- Mg2Cd2Zn2Se5S (space group C2): LDA calculated band gap 1.11 eV
- Hg7S4Se3 (space group R3m): LDA formation energy -0.23 eV/atom
- AlBPSb (space group P3m1), -1% biaxial strain in the (0001) plane: SevenNet-l3i5 (machine-learned potential) energy relative to the unstrained cell 1.890 meV/atom, mean in-plane stress, positive in tension -1.589 GPa
- ScZnPO (space group P4/nmm): GGA-PBEsol bulk modulus 95 GPa
- Fe2Ni3Ag (space group P4/mmm): GGA-PBEsol bulk modulus 191 GPa
- GaAl2As2Sb (space group I-4m2): r²SCAN formation energy -0.41 eV/atom
- Al$_2$SbAs (space group P4/mmm): HSE03 calculated band gap 0.00 eV
- BaMgCu2P2 (space group P-3m1), -1% biaxial strain in the (11-20) plane: GGA-PBEsol lowest optical phonon at the zone centre (negative if imaginary) 74.68 cm⁻¹
- Mn$_3$Si (space group Pm$\bar{3}$n): PBEsol+SOC density of states within about 0.2 eV of the Fermi level 1.391 states/eV per atom, largest spin moment on one atom 0.566 μB, largest orbital moment on one atom, in size 0.009 μB [measured: Mn3Si (Heusler type, Fm-3m): ordered moment = 2 μB (for Mn, Mn I site, approximate)]
- BaRu2P2 (space group Fmmm): HSE calculated band gap 0.00 eV
- Rb$_5$CuSbAs (space group R3m): r²SCAN electron effective mass 0.22 m_e
- V$_5$FeRu$_2$ (space group Cmmm): r²SCAN density of states within about 0.4 eV of the Fermi level 0.968 states/eV per atom, highest zone-centre vibration of the computed cell 310.4 cm⁻¹
- SrPt$_3$P (space group P4mm): GGA-PBEsol resistivity times mean free path, ρλ (in the basal plane) 14.22 10⁻¹⁶ Ω m², resistivity times mean free path, ρλ (along c) 9.696 10⁻¹⁶ Ω m², Poisson's ratio (Hill average) 0.333, longitudinal speed of sound in a polycrystal 4.160 km/s, transverse speed of sound in a polycrystal 2.082 km/s, elastic Debye temperature 265.6 K [measured: SrPt3P (tetragonal distorted antiperovskite (antipolar), P4/nmm): Debye temperature = 190 K (ceramic, calorimetric, specific heat in 9 T field)]
- CaTiO$_3$ (space group R$\bar{3}$): r²SCAN lowest optical phonon at the zone centre (negative if imaginary) 190.0 cm⁻¹, mean electronic relative permittivity 4.357, long-wavelength refractive index (mean over directions) 2.087, birefringence (extraordinary less ordinary index) -0.225 [measured: CaTiO3 (Pnma): electronic permittivity = 5.7 (single crystal, infrared reflectivity fit); CaTiO3 (perovskite, Pnma): refractive index = 2.34 (natural mineral), size of the birefringence = 0.017 (at 589 nm)]
- solid hydrogen peroxide (HO), +1.6% (110) biaxial strain: r²SCAN+D3(BJ) (remark: without LO-TO splitting) highest zone-center phonon 3370 cm-1
- Mo$_3$Rh$_2$Pt (space group P4/mmm): SevenNet-0 (machine-learned potential) volume 15.1 Å³/atom
- Zr$_2$VMo$_2$ (space group R$\bar{3}$m): SCAN+rVV10 density of states within about 0.2 eV of the Fermi level 1.087 states/eV per atom
- BaSr$_3$SnGe$_3$ (space group Pmm2): HSE lowest optical phonon at the zone centre (negative if imaginary) 42.42 cm⁻¹
- Sc2SeS (space group R-3m): GGA-PBEsol formation energy -1.87 eV/atom
- DyV$_2$O$_6$ (space group P$\bar{3}$1m): PBEsol+DMFT largest lasting moment of a d shell in the paramagnet 0.458 μB, largest instantaneous moment of a d shell 1.482 μB, mass enhancement of the quasiparticles 1.784
- Na$_2$Li$_2$TiO$_4$ (space group C2/m): TASK (remark: doubtful) electron effective mass 1.91 m_e
- ScInSe$_2$ (space group P6$_3$/mmc), +1% (0001) biaxial strain: r²SCAN+rVV10 volume 25.2 Å³/atom
- Sc$_3$Pd$_2$Cu (space group P4/mmm): HSE03 bulk modulus 106 GPa
- AlRhF$_6$ (space group R$\bar{3}$), [1$\bar{1}$00] axis strained uniaxially by -1.5%: MACE-MPA-0+D3(BJ) (machine-learned potential) volume 11.4 Å³/atom
- AuGa (space group I4$_1$/amd): GGA-PBEsol volume 16.8 Å³/atom [measured: AuGa (Pnma): volume = 17.14 Å³/atom (diffraction)]
- MgLuY (space group I4mm), using the MgLaY cell parameters: r²SCAN+rVV10 (remark: doubtful: the average over energy may be far from the value at the Fermi level itself, and can even change the other way) density of states within about 0.2 eV of the Fermi level 1.422 states/eV per atom, mean Fermi velocity 2.414 10⁵ m/s
- Sn$_2$GeSi (space group Pmm2): GGA-PBEsol (remark: without LO-TO splitting) highest zone-center phonon 338 cm-1
- Cd$_3$Pd$_3$Zn$_2$ (space group Immm): r²SCAN volume 16.3 Å³/atom
- InSc$_2$Hf (space group P4/mmm): PET-MAD-S 1.6 (machine-learned potential) (remark: doubtful: it relaxed to a cell whose proportions differ from the given one's by over 8%) formation energy -0.26 eV/atom
- VNi$_6$Cd (space group P4/mmm): r²SCAN density 9.202 g/cm³, mean distance to the nearest neighbour 2.472 Å, lattice constant a 3.609 Å, lattice constant c 7.142 Å, mean distance from the V site to its 12 nearest neighbours 2.481 Å
- FeGaPb (space group F$\bar{4}$3m): HSE (remark: not the ground state) magnetic moment 0.89 μB/atom
- GeO$_2$ (space group Pna2$_1$), +1% strain along [100], no Poisson relaxation: HSE calculated band gap 5.64 eV [measured: unstrained GeO2 (rutile, P42/mnm): optical gap = 5.35 eV (direct-allowed transition)]